Simulation summary

GeNNaO (Pca2_1), +1.5% [001]/[010] shear strain
functional: HSEsol
theoretical smallest direct gap: 4.411 eV

NbO4Ta (Pmn2_1)
functional: PBE
remark: doubtful: it includes the strain energy of another functional's geometry
formation energy: -2.57 eV/atom

ZnPbO2 (P4mm), -1% uniaxial strain along [100]
functional: rev-vdW-DF2
lattice constant c: 4.076 Å
density: 7.723 g/cm³
mean distance to the nearest neighbour: 2.115 Å
shortest distance from O to its first shell of neighbours: 2.019 Å
longest distance from O to its first shell of neighbours: 2.048 Å
mean transverse strain: 0.528 %

Pt5Ta3W2 (P4/mmm), -1.5% equibiaxial strain in (001)
functional: PBE+rVV10L
theoretical band gap: 0.00 eV

CdSnSSe (Pmm2)
functional: PET-OMAD-S (machine-learned potential)
formation energy: -0.45 eV/atom

AlCuNb2 (Pmmm), -1% equibiaxial strain in (001)
functional: PBEsol
remark: without LO-TO splitting
highest zone-center phonon frequency: 355 cm-1

SiO2 (silicon(IV) oxide) (C2/c), -1.5% strain applied along the [100] axis
functional: r2SCAN
theoretical smallest direct gap: 6.464 eV
expt.: unstrained SiO2 (P42/mnm): optical gap = 8.75 eV (single crystal, 290 K, optical absorption threshold)

B4CaCdH16 (Cmm2)
functional: HSE06
theoretical band gap: 6.20 eV